DFT results

- stibnite Sb2S3 (Pnma), +2.25% shear strain between [001] and [010]: CAM-B3LYP calculated band gap 4.40 eV; vs measured: unstrained Sb2S3 (stibnite, Pnma): band gap 1.72 eV
- K2NaYCl6 (#148), (0001) biaxial strain, ε = -1.5%: LDA (VWN) calculated band gap 5.05 eV
- SnGe4Pb7 (P3m1): HSE calculated band gap 0.00 eV
- PtSbS (P213): MS-PBEl calculated band gap 0.00 eV; vs measured: band gap 0 eV (a metal, no gap)
- Mg5SSeTe3 (#160), under uniaxial strain of +1.2% in the [1-100] direction: HSE calculated band gap 2.48 eV
- Ga3B5N6As2 (Pmm2): rev-vdW-DF2 calculated band gap 0.00 eV
- Sn2SeSO10 (#5): DD-r2SCANH calculated band gap 6.02 eV
- CaReF6 (#148), ε = -2.4% along [0001], all other strain components zero: HSE calculated band gap 4.10 eV
- C16H10ZnN4O2 (#2): PBE0 calculated band gap 4.20 eV
- C2ZnN2 (I-42d), at 8 GPa: GGA-PBEsol calculated band gap 4.44 eV
- Zr2RuGe2 (#127), under uniaxial strain of +1% in the [110] direction: vdW-DF2 calculated band gap 0.00 eV
- Ca2VO4 (#55), spins antiparallel between neighbouring (010) planes: r²SCAN calculated band gap 1.05 eV
- Co4P4Se3S (#146), (11-20) biaxial strain, ε = +2%: HSE calculated band gap 1.55 eV
- Mg4S2SeTe (#121): r²SCAN calculated band gap 2.78 eV
- anatase titanium(IV) oxide (#141), under uniaxial strain of -0.5% in the [100] direction: LAK calculated band gap 2.68 eV; vs measured: unstrained TiO2 (anatase, I41/amd): band gap 3.23 eV
- NiAu3In (#107), +2% equibiaxial strain in (100), other strain components zero: AM05 calculated band gap 0.00 eV
- Ga4AlBAs4Sb2 (Cm): GGA-PBEsol calculated band gap 0.38 eV
- dibismuth tritelluride (Bi2Te3) (#43), +2% equibiaxial strain in (100), other strain components zero: HSE calculated band gap 0.72 eV; vs measured: unstrained Bi2Te3 (rhombohedral tetradymite, R-3m): band gap 0.13 eV (earlier experiments)
- orthorhombic antiperovskite Ca3SiO (#62), under 4.5 GPa pressure: LC-ωPBE calculated band gap 4.48 eV; vs measured: Ca3SiO (Pnma) at ambient pressure: band gap 0.87 eV (powder, diffuse reflectance)
- SrCd2YTe4 (#65): GGA-PBEsol calculated band gap 0.00 eV
- MgHg3S4 (#160): evGW0@r2SCAN calculated band gap 0.86 eV
- bismuth orthotantalate (BiTaO4) (#141): HSE calculated band gap 4.04 eV; vs measured: BiTaO4 (phase not stated): band gap 2.7 eV
- BaRh3Sn2 (#191), -3% equibiaxial strain in (11-20), other strain components zero: HSE calculated band gap 0.00 eV
- Pd4In3 (#148), under uniaxial strain of +0.75% in the [1-100] direction: HSE12s calculated band gap 0.00 eV
- Ga4Bi2SeS (#119): HSE calculated band gap 0.00 eV
- Sr2LuFeO6 (#225), (001) biaxial strain, ε = -1%: PBEsol+DMFT (remark: not the ground state) calculated band gap 1.84 eV
- CsGaCdCl6 (#149): HSE calculated band gap 5.03 eV
- Se2S (P21), at 8 GPa: GLLB-SC calculated band gap 1.83 eV
- Co3Ni5 (#123), constrained to the Co3Cu5 lattice: DFT-LDA calculated band gap 0.00 eV
- KYIn2Cl6 (#146), +1.5% shear, axes [1-100] and [0001]: SCAN calculated band gap 4.22 eV
- Cu2MoCl6 (#146): HLE17 calculated band gap 0.00 eV
- AgAlSnTe4 (#82): HSE calculated band gap 1.33 eV